First-principles data

| Compound | Symmetry | Case | Theory | Remark | Volume [Å³/atom] | lab value |
|---|---|---|---|---|---|---|
| Sn4SSeTe2 | Pm | - | PET-OMAD-S (machine-learned potential) | - | 27.9 | - |
| Ti2WCu3 | P3m1 | at 15 GPa | r2SCAN meta-GGA | - | 13.1 | - |
| trigonal CdZnSeTe | P3m1 | - | Stillinger-Weber (force field) | - | 28.1 | - |
| monoclinic CuSbI4 | P2/m | - | DFT-LDA | - | 32.5 | - |
| Si3Ge5 | P3m1 | - | SevenNet-l3i5 (machine-learned potential) | - | 22.5 | - |
| trigonal Ni4Cu3In7 | P3m1 | - | DFT (PBEsol) | doubtful | 19.0 | - |
| orthorhombic TaRuSi | Ima2 | +1% biaxial strain in the (001) plane | DFT (PBEsol) | - | 14.6 | - |
| HfTi3Ge2Si6 | P2 | at 6 GPa | PET-OMAD-S (machine-learned potential) | - | 14.1 | - |
| rhombohedral ordered Hf0.6Zr0.4O2 | R-3m | at 16 GPa | DFT (PBEsol) | - | 10.1 | - |
| Ge2N2O | Cmc21 | +3% uniaxial strain along [010] | PET-OMat-S (machine-learned potential) | - | 14.5 | unstrained Ge2N2O (Cmc21): volume 13.68 Å³/atom (diffraction) |
| triclinic SnGeSb2Te5 | P1 | - | SevenNet-l3i5 (machine-learned potential) | - | 33.8 | - |
| rhombohedral Zn2Sc3AlO8 | R-3m | - | PET-MAD-S 1.6 (machine-learned potential) | - | 11.2 | - |
| orthorhombic PtPdSi2 | Pmn21 | -0.5% uniaxial strain along [100] | MACE-MPA-0 (machine-learned potential) | - | 14.9 | - |
| monoclinic ordered Sn0.5Ge0.5O2 | P2/c | +1% biaxial strain in the (001) plane | DFT (PBE) | - | 11.0 | - |
| orthorhombic EuPtAlGa2 | Imm2 | - | DFT (PBEsol) | - | 19.2 | - |
| tetragonal Ba2MnHgS4 | P4/mmm | spins alternating (100) planes | DFT (PBE) | - | 29.9 | - |
| ZnO | P63/mmc | - | r2SCAN+rVV10 | - | 13.5 | ZnO (P63mc): volume 11.90 Å³/atom (293 K, diffraction) |
| cubic perovskite SrNbO3 | Pm-3m | - | revTPSS | - | 13.3 | SrNbO3 (Pnma): volume 13.07 Å³/atom (diffraction) |
| monoclinic InGaPSb | Cm | - | PET-OMat-S (machine-learned potential) | - | 28.0 | - |
| CsCl-type HgMn | - | - | DFT (PBEsol) | - | 16.9 | volume 18.21 Å³/atom (diffraction) |
| stannite Cu2HgSiTe4 | I-42m | - | PET-OMAD-S (machine-learned potential) | - | 27.5 | - |
| rhombohedral Li2VNbO6 | R-3 | - | DFT (PBE) | - | 10.1 | - |
| Al3Ni2 | R-3m | +3% biaxial strain in the (11-20) plane | DFT (PBEsol) | - | 13.8 | - |
| cuprite (cuprous oxide) | - | - | r2SCAN meta-GGA | - | 12.9 | volume 12.97 Å³/atom (diffraction) |
| rhombohedral Ge7S3Se4 | R3m | R3m order with 43% unlike pairs | MACE-MPA-0 (machine-learned potential) | - | 22.5 | - |
| MnFePtNi | P4mm | - | PET-OMat-S (machine-learned potential) | - | 13.1 | - |
| ZrSSe | P3m1 | - | PBE+D3(BJ) | - | 23.1 | - |
| orthorhombic ordered Sn0.125Si0.375Ge0.5 | Amm2 | -1.2% uniaxial strain along [010] | GFN1-xTB (tight binding) | - | 24.0 | - |
| wurtzite aluminum nitride | P63mc | - | WC | - | 10.5 | volume 10.43 Å³/atom (diffraction) |
| TaW3S7Se | P3m1 | +1.5% biaxial strain in the (0001) plane | rev-vdW-DF2 | - | 19.2 | - |
| rutile HfO2 | P42/mnm | -2% uniaxial strain along [100] | CHGNet 0.3.0 (machine-learned potential) | - | 12.7 | unstrained HfO2 (P21/c): volume 11.53 Å³/atom (diffraction) |
| zinc-blende ZnS | - | +2.4% uniaxial strain along [111] | PET-OMat-S (machine-learned potential) | - | 20.5 | unstrained ZnS (F-43m): volume 19.78 Å³/atom (diffraction) |